DFT results

MACE-MPA-0 (machine-learned potential) run on nickel disilicide (space group Fm-3m, No. 225) (remark: without LO-TO splitting) finished: maximum zone-center phonon frequency (no LO-TO splitting) = 269 cm^-1
MACE-MPA-0 (machine-learned potential) run on Ti₄NbCo intermetallic (space group P4/mmm, No. 123) (remark: doubtful: it relaxed to a cell whose proportions differ from the given one's by over 8%; without LO-TO splitting) finished: maximum zone-center phonon frequency (no LO-TO splitting) = 262 cm^-1
PET-OMat-S (machine-learned potential) run on zirconium tantalum niobium nitride ZrTaNb₂N₄ (space group P4mm, No. 99) (remark: without LO-TO splitting) finished: maximum zone-center phonon frequency (no LO-TO splitting) = 572 cm^-1
DFT-PBEsol run on magnesium gallium bismuth oxide Mg₂GaBiO₆ (space group R3, No. 146), -1.5% biaxial strain in the (10-10) plane (remark: without LO-TO splitting) finished: maximum zone-center phonon frequency (no LO-TO splitting) = 631 cm^-1
DFT-PBEsol run on potassium silver gallium sulfide KAgGa₂S₄ (space group I-42m, No. 121) (remark: without LO-TO splitting) finished: maximum zone-center phonon frequency (no LO-TO splitting) = 346 cm^-1
DFT-r2SCAN run on lead platinum oxide PbPtO₄ (space group I4₁md, No. 109), on the lattice of SnPtO4 (remark: without LO-TO splitting) finished: maximum zone-center phonon frequency (no LO-TO splitting) = 820 cm^-1
DFT-PBEsol run on ZrTaRu₂ intermetallic (space group P4/mmm, No. 123) (remark: without LO-TO splitting) finished: maximum zone-center phonon frequency (no LO-TO splitting) = 207 cm^-1
PET-OMAD-S (machine-learned potential) run on strontium calcium gold antimonide SrCaAuSb (space group F-43m, No. 216), +1.5% uniaxial strain along [100], other dimensions held (remark: without LO-TO splitting) finished: maximum zone-center phonon frequency (no LO-TO splitting) = 152 cm^-1
DFT-r2SCAN run on SnPb₄S₄Se (space group R-3m, No. 166) (remark: without LO-TO splitting) finished: maximum zone-center phonon frequency (no LO-TO splitting) = 231 cm^-1
DFT-PBEsol run on strontium magnesium oxide Sr₂Mg₃O₅ (space group Immm, No. 71), +1.6% uniaxial strain along [001], other dimensions held (remark: without LO-TO splitting) finished: maximum zone-center phonon frequency (no LO-TO splitting) = 561 cm^-1
HSEsol run on LaZrBi intermetallic (space group P4/nmm, No. 129) (remark: without LO-TO splitting) finished: maximum zone-center phonon frequency (no LO-TO splitting) = 212 cm^-1
DFT-PBEsol run on platinum nickel silicide PtNiSi₄ (space group R-3m, No. 166) (remark: without LO-TO splitting) finished: maximum zone-center phonon frequency (no LO-TO splitting) = 369 cm^-1
PET-MAD-S 1.6 (machine-learned potential) run on Ba₂Li intermetallic (space group I4/mcm, No. 140), on the lattice of Ba2Zn (remark: without LO-TO splitting) finished: maximum zone-center phonon frequency (no LO-TO splitting) = 248 cm^-1
PET-OMAD-S (machine-learned potential) run on Pb₂BO₃Br (space group P321, No. 150) (remark: without LO-TO splitting) finished: maximum zone-center phonon frequency (no LO-TO splitting) = 1177 cm^-1
PET-MAD-S 1.6 (machine-learned potential) run on tetragonal SrTiO3 (space group I4/mcm), +2.4% shear strain between [110] and [001] (remark: without LO-TO splitting) finished: maximum zone-center phonon frequency (no LO-TO splitting) = 812 cm^-1 [experiment: unstrained SrTiO3 (cubic perovskite, Pm-3m): highest zone-centre phonon = 546 cm⁻¹ (earlier experimental reports)]
DFT-r2SCAN run on magnesium cyanamide (space group R-3m, No. 166), +1% biaxial strain in the (11-20) plane (remark: without LO-TO splitting) finished: maximum zone-center phonon frequency (no LO-TO splitting) = 2160 cm^-1
DFT-PBEsol run on RbTlSn2Cl6 (space group R3) (remark: without LO-TO splitting) finished: maximum zone-center phonon frequency (no LO-TO splitting) = 248 cm^-1
DFT-r2SCAN run on thallium zirconium bromide Tl₂ZrBr₆ (space group C2/m, No. 12) (remark: without LO-TO splitting) finished: maximum zone-center phonon frequency (no LO-TO splitting) = 222 cm^-1
DFT (LDA) run on SiBr₂Cl (space group C2/m, No. 12), at 1.5 GPa (remark: without LO-TO splitting) finished: maximum zone-center phonon frequency (no LO-TO splitting) = 597 cm^-1
DFT-PBEsol run on Ba₄CuZn intermetallic (space group P4/mmm, No. 123) (remark: without LO-TO splitting) finished: maximum zone-center phonon frequency (no LO-TO splitting) = 113 cm^-1
r2SCAN+D3(BJ)-ATM run on Zn3CdS4 (space group P-43m) (remark: without LO-TO splitting) finished: maximum zone-center phonon frequency (no LO-TO splitting) = 328 cm^-1
rVV10 run on Hf₂S₃Se (space group Pm, No. 6), -1.5% biaxial strain in the (100) plane (remark: without LO-TO splitting) finished: maximum zone-center phonon frequency (no LO-TO splitting) = 318 cm^-1
DFT-PBEsol run on CaRhGa (space group P4/nmm) (remark: without LO-TO splitting) finished: maximum zone-center phonon frequency (no LO-TO splitting) = 243 cm^-1
SevenNet-0+D3(BJ) (machine-learned potential) run on BaBeSnO4 (space group Cm) (remark: without LO-TO splitting) finished: maximum zone-center phonon frequency (no LO-TO splitting) = 782 cm^-1